## silica in Pna21
non-SCC DFTB (tight binding) results
volume: 13.9 Å³ per atom
measured: SiO2 (P3221): volume 13.03 Å³/atom (diffraction)

## Ga2NP in R3m, on the lattice of Al2NP
LDA results
density of states within about 0.2 eV of the Fermi energy: 0.077 states/eV per atom